DFT-HSE06 run on Bi2O2S (Pnnm), -0.5% uniaxial strain along [001] finished: calculated lowest direct bandgap = 2.115 eV
DFT-HSE06 run on monoclinic KO2Cl (C2/c, no. 15) finished: calculated lowest direct bandgap = 4.699 eV
DFT-HSE06 run on rhombohedral NaLi2BiCl6 (R3, no. 146), constrained to the NaLi2BiBr6 lattice finished: calculated lowest direct bandgap = 5.008 eV
HISS run on LaScInN3 (P2/m) finished: calculated lowest direct bandgap = 2.156 eV
DFT (LDA) run on cubic Ba2AgSb (Fm-3m, no. 225) (remark: doubtful: the gap is so narrow that the bands may be crossed or inverted) finished: calculated lowest direct bandgap = 0.479 eV
MGGAC run on rhombohedral SnSb2Te4 (R-3m, no. 166) finished: calculated lowest direct bandgap = 0.512 eV
DFT-HSE06 run on tetragonal Mg3BeN2O (P4/mmm, no. 123) finished: calculated lowest direct bandgap = 2.568 eV
DFT-HSE06 run on monoclinic Sn2PbSiO8 (C2/m, no. 12), constrained to the Sn2GeSiO8 lattice finished: calculated lowest direct bandgap = 3.192 eV
DFT-r2SCAN run on rhombohedral BaSb2Al2O7 (R32, no. 155), ε = +2.4% along [11-20], all other strain components zero finished: calculated lowest direct bandgap = 4.002 eV
PBEsol+SOC run on rhombohedral SnPb3SeTe3 (R3m, no. 160) (remark: doubtful: the gap is so narrow that the bands may be crossed or inverted) finished: calculated lowest direct bandgap = 0.102 eV
DFT-HSE06 run on orthorhombic SnS (Pnma, no. 62), (001) biaxial strain, ε = -2.25% finished: calculated lowest direct bandgap = 1.586 eV [expt.: unstrained SnS (orthorhombic layered Pmcn, Pnma): smallest direct gap 1.29 eV (300 K, polarised photoluminescence)]
GLLB-SC run on tetragonal HgPbSe2 (P-4m2, no. 115) finished: calculated lowest direct bandgap = 1.297 eV
DFT-HSE06 run on In6GaP3As4 (R3m) finished: calculated lowest direct bandgap = 0.673 eV, reciprocal of the direction-averaged inverse hole effective mass = 0.140 m₀
DFT-HSE06 run on rhombohedral IrAlF6 (R-3, no. 148) finished: calculated lowest direct bandgap = 4.460 eV, G_Hill = 43.07 GPa, Young's modulus E in the Hill approximation = 97.21 GPa, elastic stiffness coefficient c11 = 91.63 GPa, elastic stiffness coefficient c12 = -12.06 GPa, elastic stiffness coefficient c13 = 38.81 GPa
rev-vdW-DF2 run on skippenite (Bi2Se2Te) (R-3m) finished: calculated lowest direct bandgap = 0.536 eV [expt.: Bi2Se2Te (alloy, R-3m): band gap 0.25 eV (ARPES at 10-80 K)]
DFT-r2SCAN run on monoclinic Cd3SbClI2 (Pm, no. 6) finished: calculated lowest direct bandgap = 1.047 eV
SG4 run on orthorhombic Cs2TiSe3 (Cmcm, no. 63) finished: calculated lowest direct bandgap = 0.745 eV
DFT-HSE06 run on orthorhombic PtSnSe (Pca21, no. 29) finished: calculated lowest direct bandgap = 0.902 eV
GW (G₀W₀@r²SCAN) run on rhombohedral CsK2BiF6 (R3, no. 146), 1.5 GPa finished: calculated lowest direct bandgap = 7.735 eV
DFT-HSE06 run on trigonal GaBP2 (P3m1, no. 156), (0001) biaxial strain, ε = +3% finished: calculated lowest direct bandgap = 0.979 eV, ΔE vs. the undeformed cell = 22.19 meV atom⁻¹, half-trace of the in-plane stress tensor (compression negative) = 7.118 GPa
SCAN+rVV10 run on tetragonal NaMgBiO4 (I-4, no. 82), 20 GPa finished: calculated lowest direct bandgap = 0.519 eV
MN15 run on tetragonal GeSi3 (P-4m2, no. 115) finished: calculated lowest direct bandgap = 2.393 eV
DFT-r2SCAN run on tetragonal AgAsF4 (P4/mmm, no. 123) finished: calculated lowest direct bandgap = 1.989 eV
DFT-r2SCAN run on tetragonal Al2S2Te (I41md, no. 109) finished: calculated lowest direct bandgap = 3.281 eV
DFT-HSE06 run on triclinic KAgCdSeS (P-1, no. 2) finished: calculated lowest direct bandgap = 3.112 eV
HSE06+D3(BJ) run on dehydroxylated pyrophyllite (Al2Si4O11), ε_[010] = -1.5%, uniaxial finished: calculated lowest direct bandgap = 6.177 eV, ΔE vs. the undeformed cell = 1.414 meV atom⁻¹, uniaxial stress (tension positive) = -2.345 GPa
DFT-HSE06 run on tetragonal Mg2SeTe (I-42d, no. 122), (100) biaxial strain, ε = +1.5% finished: calculated lowest direct bandgap = 3.194 eV
GLLB-SC run on GaPO4 (C2221) finished: calculated lowest direct bandgap = 8.055 eV [expt.: GaPO4 (P3121): band gap 7.1 eV]
DFT-HSE06 run on cubic MgZnIn4O8 (F-43m, no. 216), ε_[111] = -0.75%, uniaxial finished: calculated lowest direct bandgap = 3.257 eV
DFT-r2SCAN run on wurtzite ZnO (P63mc, no. 186), (10-10) biaxial strain, ε = +1.2% finished: calculated lowest direct bandgap = 1.178 eV [expt.: unstrained ZnO (P63mc): band gap 3.37 eV (powder, 10 K, photoluminescence)]
TASK run on rhombohedral Mg3V2O8 (R-3m, no. 166) finished: calculated lowest direct bandgap = 4.030 eV [expt.: Mg3V2O8 (Cmce): optical gap 3.85 eV (fundamental absorption boundary, optical absorption)]
HSE12 run on HgIn4Sb4S (R3m), +1% uniaxial strain along [1-100] finished: calculated lowest direct bandgap = 0.369 eV, ΔE vs. the undeformed cell = 0.467 meV atom⁻¹, uniaxial stress (tension positive) = 0.420 GPa